Calculated properties

| Formula | Symmetry | Theory | Result | experiment |
|---|---|---|---|---|
| infinite-layer LaNiO2 | - | r2SCAN+rVV10 | volume 13.0 Å³ per atom | - |
| Al3LiN4Sr | P-1, no. 2 | optB88-vdW | lattice constant a 5.862 Å; lattice constant b 7.500 Å; lattice constant c 9.954 Å; cell angle α 83.67 degrees; cell angle β 76.85 degrees; cell angle γ 79.60 degrees | - |
| AgIn3K2Se6 | C2/c, no. 15 | rev-vdW-DF2 | volume 30.4 Å³ per atom | volume 29.69 Å³/atom (293 K, diffraction) |
| SrSeO4 | P21/c | DFT (r2SCAN) | calculated band gap 4.67 eV | - |